r2SCAN gives Au replacing Mg in CaMgAg4 (F-43m, no. 216) (1 in 4) an electronic density of states near the Fermi level (within about 0.4 eV) of 0.435 states/eV per atom.
r2SCAN predicts that neutral antisite La on the Al sublattice (4-fold site) in La2AuZn4Al3 (P-4m2, no. 115) (30-atom cell) has an average nearest-neighbor outward relaxation at the defect site of 0.293 Å and a largest host-atom relaxation distance of 0.295 Å.
optB88-vdW gives a (10-10) thin film of ScRuIn (about 11 Å thick (on the ordered crystal's own axes), with Si for the outermost In) an electronic density of states near the Fermi level (within about 0.2 eV) of 0.698 states/eV per atom.
mBEEF gives a neutral As-on-Sb antisite in K2Hg2AsSb (P3m1) (24-atom cell) a calculated highest occupied to lowest unoccupied eigenvalue gap of 0.000 eV.
Experiment gives Ag6GeSO8 (I41/amd) a volume of 14.42 Å³/atom (diffraction). r2SCAN predicts that Ag6GeSO8 (I4_1/amd, no. 141) has a cell volume per atom of 14 Å³/atom.
PBEsol gives F replacing O in K2Pb2O3 (I2_13, no. 199) (1 in 12) a substitution energy of -0.7 eV.
HSE06 gives the neutral Cd vacancy (site 2 of 5) in Cd5ZnSTe5 (Pmm2, no. 25) (24-atom cell, from the pure elements) (remark: doubtful: it includes the strain energy of another functional's geometry) an energy of formation of 3.5 eV.
r2SCAN predicts that the neutral Sc vacancy in ScNiNO (Pmmm, no. 47) (32-atom cell) has an average nearest-neighbor outward relaxation at the defect site of 0.099 Å and a largest host-atom relaxation distance of 0.164 Å.
HSE06 gives Zr2ZnSi (Amm2, no. 38) an electronic density of states near the Fermi level (within about 0.2 eV) of 0.455 states/eV per atom and an avg. Fermi velocity vF of 5.117 10⁵ m/s.
PBEsol gives Fe3PtNi3 (I4mm, no. 107) (remark: doubtful: it relaxed to a cell whose proportions differ from the given one's by over 8%) a lowest ω_opt(Γ) (< 0 if imaginary) of 77.08 cm-1.
PET-OMat-S+D3(BJ) (machine-learned potential) predicts that a neutral interstitial H atom in HfSnPtSe6 (Cm, no. 8) (27-atom cell, from the pure elements) has an energy of formation of 0.4 eV.
PBEsol+DMFT gives a (100)-oriented CoPt2Ni surface (I4/mmm, no. 139) (3.8 Å film) a max. long-lived d moment (PM state) of 1.909 μB and a maximum instantaneous local moment of a d shell of 2.037 μB.